Computed values

| crystal | symmetry | system | expt. | functional | remark | result |
|---|---|---|---|---|---|---|
| ZrSnS4 | Pmn21 | sheet, 2 layers | - | HSE06 | - | electron effective mass m* 0.31 mₑ |
| trigonal MgZn₂O₃ | P3̄m1 | Va_O⁰ (site 3 of 4), 48-atom cell | MgZn2O3 (alloy, P63mc): band gap 3.99 eV (film, optical transmission) | r2SCAN | - | theoretical largest energy gap near the Fermi level 0.917 eV; theoretical HOMO-LUMO energy gap ΔEHL 0.917 eV |
| monoclinic ordered Sn₀.₂₅Ge₀.₆₂₅Si₀.₁₂₅ | Pm | Va_Ge⁰ (site 5 of 5), 32-atom cell | - | HISS | - | DOS within ~0.4 eV of EF 0.143 states/eV per atom |
| tetragonal Ti₅GaSi₂ | I4/mcm | Va_Ga⁰, 32-atom cell | - | LDA | - | DOS within ~0.4 eV of EF 1.193 states/eV per atom |
| monoclinic VSn₃S₆Se₂ | Cm | Cuᵢ⁰, 24-atom cell | - | r2SCAN | - | net μ_spin per cell 3.001 μB; largest local magnetic moment (spin contribution) 1.568 μB |
| monoclinic TiPtSe₄ | C2/m | - | - | HSE12 | - | theoretical smallest direct gap 1.381 eV |
| La9Ru4In5 | I4/mmm | neutral Ru interstitial, 36-atom cell | - | PBEsol | - | DOS within ~0.4 eV of EF 0.759 states/eV per atom |
| trigonal InGa₂TeSe₂ | P3m1 | Va_Ga⁰ (next to 1 In and 3 Se), 48-atom cell | - | r2SCAN+D3(BJ) | - | mean radial displacement of the defect's first coordination shell (positive outward) -0.506 angstrom; maximum displacement of a host atom from its unrelaxed position 1.153 angstrom |
| monoclinic B₆P₃AsSb₂ | Cm | Se_Sb (site 2 of 2), 1 in 12 | - | r2SCAN | doubtful | net μ_spin per cell 0.112 μB; largest local magnetic moment (spin contribution) 0.048 μB |
| (110) tetragonal La₂AsTe surface | P4/mmm | 6.3 Å film | - | HSE03 | - | theoretical bandgap 0.0 eV |
| (110) tetragonal MgSnSb₂ surface | I4̄2d | 6.9 Å film | - | MACE-MPA-0 (machine-learned potential) | - | E_surf 0.4 J m-2 |
| (110) monoclinic ScAgF₄ surface | P2₁/c | 9.7 Å film | - | HSE06 | - | E_surf 0.4 J m-2 |